DFT results

ScPt$_2$Cd (P4/mmm), on the lattice of ScPt2Zn | PBEsol | incompressibility: 239 GPa
indium bismuthide (P6$_3$/mmc) | WC | N(E) within ~0.2 eV of E$_F$: 0.577 states/eV per atom | avg. Fermi velocity v$_F$: 8.057 10⁵ m/s
NiVO$_4$ (P2/c), at 3 GPa | PBEsol+DMFT | computed E$_g$: 0.00 eV
GaSF (P3m1) | rVV10 | average volume per atom: 19.7 A^3/atom
Al$_7$P$_4$Sb$_3$ (R3) | PBEsol (remark: without LO-TO splitting) | highest optical phonon frequency at Γ: 416 cm^-1
Co$_2$CuAl$_3$ (P4/mmm) | LDA | computed E$_g$: 0.00 eV
lead (I4/mmm) | LDA | average volume per atom: 29.0 A^3/atom; vs observed: Pb (Fm-3m): volume 30.32 Å³/atom (diffraction)
Ba$_2$SbSnAs (P2$_1$/m) | r²SCAN | ΔH$_f$: -1.01 eV atom⁻¹
Pd$_2$In (Pnma) | r²SCAN | ΔH$_f$: -0.56 eV atom⁻¹; vs observed: formation enthalpy -181.2 kJ/mol (powder, 320 K, liquid-tin solution calorimetry)
Co$_6$Al$_5$Ga$_3$ (Pm), Pm order with 50% unlike pairs | PET-OMat-S (machine-learned potential) | average volume per atom: 13.1 A^3/atom
CaFe$_2$C$_2$ (I4/mmm) | MS2 | N(E) within ~0.2 eV of E$_F$: 0.509 states/eV per atom
Nb2Cr2CN2 (Imm2) | HSE06 | computed E$_g$: 0.00 eV